A (101) slab of intermetallic TaAu (film thickness ~8 Å, {221}-oriented with respect to the parent cubic axes) was studied in r²SCAN, where its density of states N(E) averaged over approximately EF ± 0.2 eV equals 0.614 states/eV per atom.
a (110)-oriented intermetallic MgTaPt₂ surface (space group P4/mmm) (8.1 Å thin film) was studied in PBEsol, where its surface energy equals 2.18 J/m2.
Within optB86b-vdW, Mn₆B₂Si (space group Immm) is found to have a density of states N(E) averaged over approximately EF ± 0.4 eV of 1.123 states/eV per atom.
a (100)-oriented NbAsO₅ surface (space group P4/n) (9.9 Å thin film) was studied in r2SCAN+D3(BJ)-ATM+SOC, where its calculated direct band gap equals 2.912 eV.
Within r2SCAN+D3(BJ), a neutral Y vacancy (site 3 of 3) in yttrium tantalum niobium oxide Y₆TaNbO₁₄ (space group C2/m) (44-atom simulation cell, with respect to the elemental phases) is found to have a defect formation enthalpy ΔHf of 14.32 eV.
a (110)-oriented intermetallic CaIr₂Sn₂ surface (space group P4/nmm) (4.4 Å thin film) was studied in HISS+SOC (remark: doubtful: it includes the strain energy of another functional's geometry), where its surface energy equals 0.97 J/m2.
Within r²SCAN, neutral antisite Au on the Al sublattice in intermetallic MnAu₂Al (space group P6₃/mmc) (cell size N_atoms = 32) (remark: doubtful) is found to have a net spin magnetic moment per cell of 34.96 Bohr magnetons.
A neutral As vacancy in In3AsS2 (space group Immm) (30-atom cell) was studied in r2SCAN+SOC, where its density of states N(E) averaged over approximately EF ± 0.4 eV equals 0.239 states/eV per atom.
The (100) surface of Ti2PtSi2 (space group P4/mbm) (9.3 Å film) was studied in WC (remark: doubtful: it includes the strain energy of another functional's geometry), where its surface energy equals 2.31 J/m2.
Cu₃SeSCl₂ (space group C2) was studied in v2-sregTM, where its density of states N(E) averaged over approximately EF ± 0.4 eV equals 0.849 states/eV per atom.
Within HSE12, a (001)-oriented low-cristobalite BeF₂ surface (5.0 Å thin film) (remark: doubtful: it includes the strain energy of another functional's geometry) is found to have a surface energy of 0.74 J/m2.
Ag₄TeSe₅ (space group I4/m) was studied in LAK, where its E_form equals -0.05 eV atom⁻¹.
Within r²SCAN, the barium indium germanide Ba₃In₂Ge₄ (space group C2/m) is found to have a smallest interatomic separation of 2.697 Å.
Within r²SCAN, B incorporated on the O sublattice (next to 1 Al and 2 W) in tungsten aluminum oxide WAlO₄ (space group Cmmm) (B doping level: 6.25%) is found to have a lattice parameter along the a axis of 6.322 Å, a unit cell dimension b of 6.733 Å, a c-axis length of 2.901 Å, an average distance from the dopant site to its 3 nearest neighbors of 2.016 Å and a lattice volume change on a per-atom basis of 3.986 %.
a (010)-oriented intermetallic TiW₂AgAl₅ surface (space group Fmm2) (6.7 Å thin film) was studied in WC (remark: doubtful: it includes the strain energy of another functional's geometry), where its surface energy equals 1.93 J/m2.
Within r²SCAN, Cd substituting for Zn (site 4 of 7) in Zn7S4Se3 (space group Cm) (1 in 14) is found to have a substitutional energy of 0.46 eV.
intermetallic ScZr₃Rh₁₂ (space group P4/mmm) was studied in PBEsol, where its density of states N(E) averaged over approximately EF ± 0.4 eV equals 0.916 states/eV per atom.
h-BN (space group P63/mmc) was studied in HSE06, where its calculated energy band gap equals 5.49 eV. When BN (P63/mmc) is measured, the band gap is 6.4 eV (hexagonal, approximate).
A neutral Ag-on-Hf antisite in HfCo4Ag (space group F-43m) (24-atom cell) was studied in r²SCAN, where its density of states N(E) averaged over approximately EF ± 0.4 eV equals 0.845 states/eV per atom, its spin polarization P close to the Fermi level equals -57.50 %, its net spin magnetic moment per cell equals 25.26 Bohr magnetons and its largest atomic spin magnetic moment equals 1.829 Bohr magnetons.
Within PBEsol, a neutral Br vacancy in KNaTeBr₆ (space group P312) (cell size N_atoms = 27) is found to have a net spin magnetic moment per cell of 1 Bohr magnetons and a largest atomic spin magnetic moment of 0.370 Bohr magnetons.
The (010) surface of KAsF6 (space group C2/m) (15.4 Å film) was studied in PBEsol, where its E_vac − E_VBM equals 9.60 eV.
Within PET-OMat-S (machine-learned potential), Te incorporated on the Sb sublattice (next to 4 In) in In₄AlAs₃Sb₂ (space group R3m) (substituted fraction x = 1/8) is found to have a substitutional energy of -0.51 eV.
Within r2SCAN+rVV10, the silver scandium aluminum oxide Ag₃Sc₂AlO₆ (space group C2/m) is found to have a median optical transition energy of 5.671 eV.
intermetallic MgRh₂ (space group Fd3̄m) was studied in PBEsol, where its ν_VRH equals 0.329.
Within LDA, Cu3SbS4 (space group Fmm2) is found to have a calculated energy band gap of 0.00 eV. In experiments on Cu3SbS4 (tetragonal famatinite, I-42m), the band gap is 0.9 eV (ceramic, 300 K, diffuse reflectance).
In3Cu2Co2Sb3 (space group P3m1) was studied in PBEsol, where its elastic stiffness constant C33 equals 122.8 GPa, its elastic stiffness constant C44 equals 49.14 GPa, its ν_VRH equals 0.326, its aggregate compressional wave velocity VP equals 4.103 km/s, its isotropic aggregate VS equals 2.087 km/s and its θD from the mean sound velocity equals 261.3 K.
Within PBEsol, intermetallic BaCa₃Zn₄Sn₄ (space group C2/m) is found to have a mean Ba–neighbor distance (12 nearest neighbors) of 3.531 Å and a mean Ca–neighbor distance (12 nearest neighbors) of 3.320 Å.
A (101̄0) slab of intermetallic Au₅Al (~13 Å slab cut parallel to {11-20} of the hexagonal parent structure, with Ag occupying the outermost Au sites) was studied in r²SCAN, where its work function Φ equals 4.27 eV.
Within r2SCAN+SOC, Si incorporated on the Ge sublattice in yttrium rhodium germanide Y₂Rh₃Ge (space group R3̄m) (substituted fraction x = 1/4) (remark: doubtful: it includes the strain energy of another functional's geometry) is found to have a substitutional energy of -0.48 eV.
Within r2SCAN+rVV10, intermetallic La₂NiAu₂ (space group C2/m) is found to have a density of states N(E) averaged over approximately EF ± 0.2 eV of 0.558 states/eV per atom.
Within r2SCAN+D3(BJ)-ATM, Cd incorporated on the Na sublattice in cesium sodium arsenide CsNa₂As (space group Pmmn) (substituted fraction x = 1/16) (remark: doubtful: the moment doesn't fit the electron count, so bands are partly filled on this k-mesh) is found to have a calculated max. energy gap near EF of 0.278 eV and a calculated ε(lowest unoccupied) − ε(highest occupied) of 0.000 eV.
a (110)-oriented intermetallic MgAu₇Al₂ surface (space group I4/mmm) (4.3 Å thin film) was studied in HSE06, where its work function Φ equals 4.46 eV.